DFT (r2SCAN) gives Mg2Zn3Te5 (I-4m2) (+0.75% uniaxial strain along [110]) a V/N of 31 Å³ per atom.
As measured, unstrained TiSe2 (P-3m1) has a volume of 21.60 Å³/atom (diffraction). HSE06+D3(BJ) gives TiSe2 (titanium(IV) selenide) (P63mc) (+1.6% biaxial strain in the (0001) plane) a V/N of 21 Å³ per atom.
In the lab, NbAu2 (P6/mmm) at ambient pressure shows a volume of 16.69 Å³/atom (diffraction). PET-OMAD-S (machine-learned potential) gives NbAu2 (P6/mmm) (at 12 GPa) a V/N of 16 Å³ per atom.
PET-MAD-S 1.6 (machine-learned potential) predicts that KTl2InF4 (Pm) has a V/N of 21 Å³ per atom.
mBEEF predicts that AuSnSb2 (Cmmm) has a V/N of 25 Å³ per atom.
DFT-PBEsol gives V2Zn5Pt (C222) a V/N of 14 Å³ per atom.
Experimentally, unstrained TiS3 (P21/m) has a volume of 18.12 Å³/atom (293 K, diffraction). DFT (LDA) predicts that TiS3 (titanium trisulphide) (Cmcm) (+1.5% biaxial strain in the (010) plane) has a V/N of 18 Å³ per atom.
r2SCAN+SOC gives ScPb (Cmcm) a V/N of 25 Å³ per atom.
DFT (r2SCAN) predicts that Ca3Mg3N4 (C2) has a V/N of 15 Å³ per atom.
hybrid DFT (HSE06) predicts that HgZn2S2Se (Imm2) has a V/N of 23 Å³ per atom.
As measured, CdSe (P63mc) has a volume of 28.05 Å³/atom (diffraction). AM05 gives B1 cadmium(II) selenide a V/N of 22 Å³ per atom.
MACE-MPA-0+D3(BJ) (machine-learned potential) predicts that N (elemental nitrogen) (C2221) (at 3 GPa) has a V/N of 18 Å³ per atom.